Computed values

compound	space group	system	theory	remark	result	expt.
V2In	I4/mmm	-	PBEsol	doubtful	ω_p ∥ c 2.106 eV; ρ × λ parallel to the c axis 47.49 10⁻¹⁶ Ω m²	-
Pd2LaBaAs2	No. 164	-	PBEsol	-	lowest optical-branch frequency at the BZ center (negative for an imaginary mode) 66.59 cm-1; 300 K lattice-scattering resistivity in the basal plane 17.56 uOhm cm; c-axis ρ_e-ph at 300 K 735.0 uOhm cm; electron-phonon coupling strength λ 0.262; mean free path l_e of conduction electrons at 300 K 11.25 nm	-
PbSiGe6	No. 82	-	PBEsol	-	incompressibility 62 GPa	-
In4CdP4Se	No. 160	-	r2SCAN	doubtful	average electronic part of the relative permittivity 9.213; mean long-wavelength refractive index 3.035	-
CdRuSr2O6	No. 12	-	PBEsol+SOC	-	density of electronic states g(E) within roughly 0.4 eV on either side of the Fermi level 0.394 states/eV per atom; max. atomic spin moment m_s 1.244 Bohr magnetons; largest orbital moment magnitude on any atom 0.088 Bohr magnetons	-
GaAl2N3	P3m1	-2% biaxial strain in the (0001) plane	DD-r²SCANH	-	theoretical bandgap energy 4.91 eV	GaAl2N3 (alloy, P63mc): band gap = 4.87 eV (film, optical transmittance and reflectance)
germanium(II) telluride	No. 63	-	r²SCAN+SOC	-	theoretical bandgap energy 0.00 eV	GeTe (R3m): optical gap = 0.5 eV
GaZnNiSr	No. 160	-	WC	-	density of electronic states g(E) within roughly 0.2 eV on either side of the Fermi level 0.564 states/eV per atom; average Fermi velocity 4.436 10⁵ m/s	-
B3PAsSb	No. 156	[0001] axis strained uniaxially by +1.6%	PBEsol on HSE06 bands with spin–orbit coupling	-	μ_n (directional avg., T = 300 K) 760.6 cm² V⁻¹ s⁻¹; electron mobility along the stress direction at 300 K 854.8 cm² V⁻¹ s⁻¹; mean transverse electron mobility (⊥ to the loading axis, 300 K) 713.5 cm² V⁻¹ s⁻¹; direction-averaged hole drift mobility at 300 K 2055 cm² V⁻¹ s⁻¹; hole mobility along the stress direction at 300 K 645.9 cm² V⁻¹ s⁻¹; average hole mobility perpendicular to the stress at 300 K 2760 cm² V⁻¹ s⁻¹	-
ZnBaS2	No. 166	-	HSE06	-	theoretical min. direct gap 4.242 eV	-
PbCaAg2Br6	No. 146	-	r2SCAN	-	average electronic part of the relative permittivity 4.132; mean long-wavelength refractive index 2.033	-
Al2B	No. 164	-	r2SCAN	-	room-temperature resistivity 4.7 uOhm cm	-